{"compound": "Mn3Co", "space_group": "Pm-3m", "method": "PBE", "remark": "doubtful", "volume [Å³ per atom]": 10.5}
{"compound": "ZnCd2S2Se", "space_group": "#44", "method": "PET-MAD-S 1.6 (machine-learned potential)", "volume [Å³ per atom]": 24.4}
{"compound": "NbTaC2", "space_group": "#6", "method": "r²SCAN", "volume [Å³ per atom]": 12.1}
{"compound": "Al2Ga2N2AsP", "space_group": "#6", "method": "PBE", "volume [Å³ per atom]": 16.5}
{"compound": "GaInScN3", "space_group": "#156", "method": "PBEsol", "volume [Å³ per atom]": 11.0}
{"compound": "C", "space_group": "Fd-3m", "experiment": "volume = 5.67 Å³/atom (323 K, diffraction)", "method": "WC", "volume [Å³ per atom]": 5.7}
{"compound": "InSc3GaYN6", "space_group": "#8", "method": "AM05", "volume [Å³ per atom]": 11.8}
{"compound": "Sn3Si5", "space_group": "#146", "method": "r²SCAN", "volume [Å³ per atom]": 22.8}
{"compound": "In10SbP3As6", "space_group": "#1", "method": "PBEsol", "volume [Å³ per atom]": 28.0}
{"compound": "CoPd", "space_group": "Pmmn", "method": "PBEsol", "volume [Å³ per atom]": 12.7}
{"compound": "Al3SbP2", "space_group": "#9", "method": "PBE", "volume [Å³ per atom]": 23.6}
{"compound": "CsCl-type ScAg", "experiment": "volume = 19.86 Å³/atom (diffraction)", "method": "PBEsol", "volume [Å³ per atom]": 19.4}